Calculated properties

With PET-OMat-S (machine-learned potential), we obtain for ScFe2CP (space group Cmcm) an average volume per atom of 11.7 Å^3/atom.
With GGA-PBEsol, we obtain for ordered Cd0.6Hg0.4Se (space group R3m) an average volume per atom of 28.4 Å^3/atom.
Calculations on Na2TiTeO6 (space group R-3) with GGA-PBEsol yield an average volume per atom of 11.1 Å^3/atom.
Calculations on Mg3ZnSe3Te (space group Pmm2) with HSE yield an average volume per atom of 27.0 Å^3/atom.
With GGA-PBEsol, we obtain for CsGeBiBr6 (space group P312) an average volume per atom of 40.7 Å^3/atom.
With GGA-PBEsol, we obtain for CoIn2 (space group I4/mcm) an average volume per atom of 18.3 Å^3/atom. When CoIn2 (Fddd) is measured, the volume is 18.46 Å³/atom (diffraction).
Calculations on WTiSi2C4 (space group P3m1) with PET-MAD-S 1.6 (machine-learned potential) yield an average volume per atom of 11.7 Å^3/atom.
Calculations on MnFeCo6Ni6 (space group P-6) with GGA-PBEsol yield an average volume per atom of 10.5 Å^3/atom.
Calculations on WIr3 (space group Pm-3m) with GGA-PBEsol yield an average volume per atom of 14.3 Å^3/atom. Measurements on WIr3 (P63/mmc) find a volume of 14.35 Å³/atom (diffraction).
Calculations on La2Ni3Pd4 (space group Fmmm) with HSE yield an average volume per atom of 17.0 Å^3/atom.
With HISS, we obtain for Pt3PdCoNiSi6 (space group Pm) an average volume per atom of 13.0 Å^3/atom.
With r2SCAN+rVV10, we obtain for InGaAl2P2As2 (space group Cm) an average volume per atom of 22.7 Å^3/atom.
With GGA-PBEsol, we obtain for ScNiSi (space group Imma) an average volume per atom of 13.8 Å^3/atom. In experiments on ScNiSi (Pnma), the volume is 14.81 Å³/atom (diffraction).
With r²SCAN, we obtain for Ga2Al2NP3 (space group Cm) an average volume per atom of 18.1 Å^3/atom.
With GGA-PBEsol, we obtain for Hf3Co2Cu (space group P4/mmm) an average volume per atom of 15.5 Å^3/atom.
With GGA-PBEsol, we obtain for TaNbFe2Co2Ga2 (space group P-4m2) an average volume per atom of 12.6 Å^3/atom.
With r²SCAN, we obtain for Ta3V3SiGe2 (space group P-62m) an average volume per atom of 15.1 Å^3/atom.
Calculations on Tl2HfCl4Br2 (space group C2/m) with GGA-PBEsol yield an average volume per atom of 28.7 Å^3/atom.
With r²SCAN, we obtain for Nb2Ru2Al (space group C2/m) an average volume per atom of 16.3 Å^3/atom.
Calculations on Hf3AuN (space group Pm-3m) with GGA-PBEsol yield an average volume per atom of 16.6 Å^3/atom.
Calculations on CoTeBr (space group Pmmn) with rVV10 yield an average volume per atom of 23.9 Å^3/atom.
Calculations on Hf3Pd3BiSb2 (space group P-62m) with GGA-PBEsol yield an average volume per atom of 19.5 Å^3/atom.
With SevenNet-0 (machine-learned potential), we obtain for Sc2AsSe (space group R-3m) an average volume per atom of 20.8 Å^3/atom.
With GGA-PBEsol, we obtain for FeNi6 (space group I4/mmm) an average volume per atom of 10.5 Å^3/atom.
Calculations on TaNbMoS5Se (space group P1) with r2SCAN+D3(BJ)-ATM yield an average volume per atom of 19.5 Å^3/atom.
Calculations on Be2Zn2Te3S (space group Cm) with PET-MAD-S 1.6 (machine-learned potential) yield an average volume per atom of 23.3 Å^3/atom.
With r²SCAN, we obtain for Ti4AgZn (space group P4/mmm) an average volume per atom of 16.6 Å^3/atom.
With PET-OMat-S (machine-learned potential), we obtain for Pt2Ag (space group P2/m) an average volume per atom of 16.2 Å^3/atom.
With SevenNet-l3i5 (machine-learned potential), we obtain for AuCuIn4 (space group P4/mmm) an average volume per atom of 23.5 Å^3/atom.
With GGA-PBEsol, we obtain for Cs2KAu3C6 (space group C2/m) (remark: doubtful: it relaxed to a cell whose proportions differ from the given one's by over 8%) an average volume per atom of 27.2 Å^3/atom.
With LAK, we obtain for CsCdBrCl2 (space group P4/mmm) an average volume per atom of 31.5 Å^3/atom.
With PET-OMat-S (machine-learned potential), we obtain for Ag2Zn3Ga2 (space group C2/m) (remark: doubtful: it relaxed to a cell whose proportions differ from the given one's by over 8%) an average volume per atom of 16.6 Å^3/atom.